Simulation summary

double perovskite strontium gallium tantalate (Fm$\bar{3}$m), +2% biaxial strain parallel to (110) by PET-OMat-S (machine-learned potential) (remark: without LO-TO splitting) => highest Γ-point phonon frequency 805 cm⁻¹
Nb$_{2}$Hg$_{2}$O$_{7}$ pyrochlore by PBE (remark: without LO-TO splitting) => highest Γ-point phonon frequency 853 cm⁻¹
wurtzite aluminium nitride by PBE+D4 (remark: without LO-TO splitting) => highest Γ-point phonon frequency 727 cm⁻¹ [measured: AlN (F-43m): highest zone-centre phonon 646 cm⁻¹ (film, infrared spectroscopic ellipsometry)]
trigonal ordered Cd$_{0.5}$Zn$_{0.5}$S$_{0.5}$Se$_{0.5}$ (P3m1), ε_[0001] = +2.4%, uniaxial by PET-OMAD-S (machine-learned potential) (remark: without LO-TO splitting) => highest Γ-point phonon frequency 265 cm⁻¹
erbium vanadium cobalt hydride ErV2CoH6 (Amm2) by PET-OMat-S (machine-learned potential) (remark: not the ground state; without LO-TO splitting) => highest Γ-point phonon frequency 2014 cm⁻¹
rhombohedral CdCl$_{2}$ (cadmium dichloride) (R$\bar{3}$m) by PBE+D3(BJ) (remark: without LO-TO splitting) => highest Γ-point phonon frequency 224 cm⁻¹
hexagonal Au$_{2}$Sr (P6/mmm), -0.5% biaxial strain parallel to (0001) by PET-OMAD-S (machine-learned potential) (remark: without LO-TO splitting) => highest Γ-point phonon frequency 134 cm⁻¹
ScNbH2 (Pmmm) by MACE-MPA-0 (machine-learned potential) (remark: without LO-TO splitting) => highest Γ-point phonon frequency 1338 cm⁻¹
tetragonal ordered AgGa$_{0.5}$Al$_{0.5}$S$_{2}$ (I$\bar{4}$) by PBEsol (remark: without LO-TO splitting) => highest Γ-point phonon frequency 425 cm⁻¹
rhombohedral ZrSiC$_{2}$ (R3m) by PET-MAD-S 1.6 (machine-learned potential) (remark: without LO-TO splitting) => highest Γ-point phonon frequency 780 cm⁻¹
Fe8Co5Ni3 (P2/m) by MACE-MPA-0 (machine-learned potential) (remark: doubtful: it relaxed to a cell whose proportions differ from the given one's by over 8%; without LO-TO splitting) => highest Γ-point phonon frequency 252 cm⁻¹
tetragonal InSc$_{2}$YN$_{4}$ (I$\bar{4}$m2) by optB88-vdW (remark: without LO-TO splitting) => highest Γ-point phonon frequency 500 cm⁻¹
trigonal Al$_{3}$NPAs (P3m1) by r2SCAN (remark: without LO-TO splitting) => highest Γ-point phonon frequency 683 cm⁻¹
trigonal ordered Ga$_{0.5}$Al$_{0.5}$N (P3m1) by PBEsol (remark: without LO-TO splitting) => highest Γ-point phonon frequency 767 cm⁻¹
WMo3S8 (Pmm2) by GFN1-xTB (tight binding) (remark: doubtful: it relaxed to a cell whose proportions differ from the given one's by over 8%; without LO-TO splitting) => highest Γ-point phonon frequency 428 cm⁻¹
orthorhombic ordered In$_{0.5}$Ga$_{0.5}$P$_{0.5}$Sb$_{0.5}$ (Pmm2), with the lattice vectors of InGaAsSb by PBE (remark: without LO-TO splitting) => highest Γ-point phonon frequency 268 cm⁻¹